Calculated properties

AlB2 [P6/mmm, No. 191], +2.4% uniaxial strain along [11-20] by SG4 → DOS within ~0.2 eV of E_F 0.124 states/eV per atom, strain-induced change in total energy 8.162 meV atom⁻¹, uniaxial normal stress (compression negative) 12.57 GPa
ZrNbSn [I4/mmm, No. 139], +2% biaxial strain in the (110) plane by WC → DOS within ~0.2 eV of E_F 0.610 states/eV per atom
TiCuAl2 [Fm-3m] by DFT-PBEsol → DOS within ~0.2 eV of E_F 0.847 states/eV per atom, ⟨v_F⟩ 2.826 10⁵ m/s, G_Hill 24.33 GPa, Young's modulus E in the Hill approximation 68.15 GPa, elastic modulus C11 126.9 GPa, elastic modulus C12 107.6 GPa
Sc2HfIr2 [P-3m1, No. 164], +1.5% uniaxial strain along [11-20] by DFT (r2SCAN) → DOS within ~0.2 eV of E_F 0.560 states/eV per atom, strain-induced change in total energy 1.989 meV atom⁻¹, uniaxial normal stress (compression negative) 2.106 GPa
Sc2CH2 [P-3m1, No. 164], +1% biaxial strain in the (0001) plane by r2SCAN+rVV10 → DOS within ~0.2 eV of E_F 0.120 states/eV per atom, strain-induced change in total energy 1.959 meV atom⁻¹, mean in-plane stress (negative in compression) 2.877 GPa
VWS3Se [P3m1] by r2SCAN+D3(BJ) → DOS within ~0.2 eV of E_F 0.120 states/eV per atom, spin polarization around the Fermi energy -67.55 %, max. atomic spin moment m_s 0.956 μ_B
Li2CdIn [F-43m, No. 216] by rSCAN → DOS within ~0.2 eV of E_F 0.249 states/eV per atom, ⟨v_F⟩ 11.26 10⁵ m/s
MnGe [P213, No. 198], at 10 GPa by DFT (r2SCAN) → DOS within ~0.2 eV of E_F 0.390 states/eV per atom, spin polarization around the Fermi energy -17.04 %, max. atomic spin moment m_s 2.472 μ_B; vs observed: MnGe (B20 cubic, P213) at ambient pressure: ordered moment = 1.83 μB (for Mn, 10 K, neutron powder diffraction)
NiB [Pnma, No. 62] by TM → DOS within ~0.2 eV of E_F 0.385 states/eV per atom, ΔE relative to Cmcm 8.23 meV atom⁻¹
Ti2InN [R3m, No. 160], on the lattice of Hf2InN by DFT-PBEsol → DOS within ~0.2 eV of E_F 0.586 states/eV per atom, ⟨v_F⟩ 2.785 10⁵ m/s
Ta2ZnAl [I4/mmm, No. 139], on the lattice of Ta2AuAl by SOGGA → DOS within ~0.2 eV of E_F 0.465 states/eV per atom, unscreened plasma energy averaged over polarisation directions 5.672 eV, intraband plasma energy for polarisation parallel to the basal plane 6.254 eV, orientation-averaged ρλ product 10.71 10⁻¹⁶ Ω m², bulk resistivity × MFP, basal plane 9.256 10⁻¹⁶ Ω m²
Al4N3Sb [P3m1], at 3 GPa by hybrid DFT (HSE06) → DOS within ~0.2 eV of E_F 0.124 states/eV per atom
BAl3N2As2 [P3m1, No. 156] by hybrid DFT (HSE06) → DOS within ~0.2 eV of E_F 0.095 states/eV per atom
Sc2AgC [R-3m, No. 166] by mBEEF → DOS within ~0.2 eV of E_F 0.868 states/eV per atom, ⟨v_F⟩ 2.956 10⁵ m/s
Sr2CuZn [R3m, No. 160], +1.2% uniaxial strain along [11-20] by r2SCAN+SOC → DOS within ~0.2 eV of E_F 0.668 states/eV per atom, ⟨v_F⟩ 5.202 10⁵ m/s
Nb2Pd [Fmmm, No. 69], -0.5% biaxial strain in the (100) plane by DFT (LDA) → DOS within ~0.2 eV of E_F 0.676 states/eV per atom, ⟨v_F⟩ 5.218 10⁵ m/s, strain-induced change in total energy 0.453 meV atom⁻¹, mean in-plane stress (negative in compression) -0.795 GPa
LaAu [Cmcm], on the lattice of LaNi by HISS+SOC → DOS within ~0.2 eV of E_F 0.447 states/eV per atom, ⟨v_F⟩ 5.774 10⁵ m/s
MgCd2CuO4 [R3m, No. 160] by DFT (r2SCAN) → DOS within ~0.2 eV of E_F 0.293 states/eV per atom, spin polarization around the Fermi energy -95.09 %, max. atomic spin moment m_s 0.620 μ_B
ZrIrGe [P-6m2, No. 187] by DFT-PBEsol → DOS within ~0.2 eV of E_F 0.652 states/eV per atom, ⟨v_F⟩ 4.353 10⁵ m/s, G_Hill 90.88 GPa, Young's modulus E in the Hill approximation 236.2 GPa, elastic modulus C11 375.6 GPa, elastic modulus C12 189.4 GPa
Nb2N [Pnnm, No. 58] by r2SCAN+SOC → DOS within ~0.2 eV of E_F 0.454 states/eV per atom
Ba2Au [I4/mmm, No. 139] by DFT (r2SCAN) → DOS within ~0.2 eV of E_F 0.835 states/eV per atom, ⟨v_F⟩ 4.237 10⁵ m/s
HfZrN2 [P-3m1, No. 164] by DFT-PBEsol → DOS within ~0.2 eV of E_F 0.276 states/eV per atom, G_Hill 167.7 GPa, Young's modulus E in the Hill approximation 417.2 GPa, elastic modulus C11 526.1 GPa, elastic modulus C12 147.9 GPa, elastic modulus C13 136.3 GPa
Ti3Ga [P63/mmc], on the lattice of Ti3Sn by PBEsol+SOC → DOS within ~0.2 eV of E_F 1.036 states/eV per atom
Mn2Fe3 [Fmmm, No. 69], at 12 GPa by DFT (r2SCAN) → DOS within ~0.2 eV of E_F 0.955 states/eV per atom, spin polarization around the Fermi energy 51.55 %, max. atomic spin moment m_s 2.633 μ_B
YNi [Pm-3m], on the lattice of YPt by WC → DOS within ~0.2 eV of E_F 0.734 states/eV per atom, ⟨v_F⟩ 5.801 10⁵ m/s, max. atomic spin moment m_s 0.000 μ_B
BaPtBiO6 [P312, No. 149], +1% uniaxial strain along [11-20] by AM05 → DOS within ~0.2 eV of E_F 0.866 states/eV per atom
AgPdSn [R-3m, No. 166] by hybrid DFT (HSE06) → DOS within ~0.2 eV of E_F 0.318 states/eV per atom
Zr2N [R-3m, No. 166] by hybrid DFT (HSE06) → DOS within ~0.2 eV of E_F 0.571 states/eV per atom, ⟨v_F⟩ 4.873 10⁵ m/s
Sr3Al [P4/mmm, No. 123] by DFT-PBEsol → DOS within ~0.2 eV of E_F 1.053 states/eV per atom, ⟨v_F⟩ 3.041 10⁵ m/s, G_Hill 11.50 GPa, Young's modulus E in the Hill approximation 28.49 GPa, elastic modulus C11 34.60 GPa, elastic modulus C12 8.78 GPa
WC-type MoN [P-6m2, No. 187], +3.6% shear strain between [11-20] and [0001] by MS0 → DOS within ~0.2 eV of E_F 0.537 states/eV per atom, ⟨v_F⟩ 6.334 10⁵ m/s, strain-induced change in total energy 4.911 meV atom⁻¹, shear stress σ_s 4.583 GPa
ZrTiNSe [R3m, No. 160] by DFT (LDA) → DOS within ~0.2 eV of E_F 0.538 states/eV per atom, ⟨v_F⟩ 4.159 10⁵ m/s
Nb4C3 [C2/m] by hybrid DFT (HSE06) → DOS within ~0.2 eV of E_F 0.311 states/eV per atom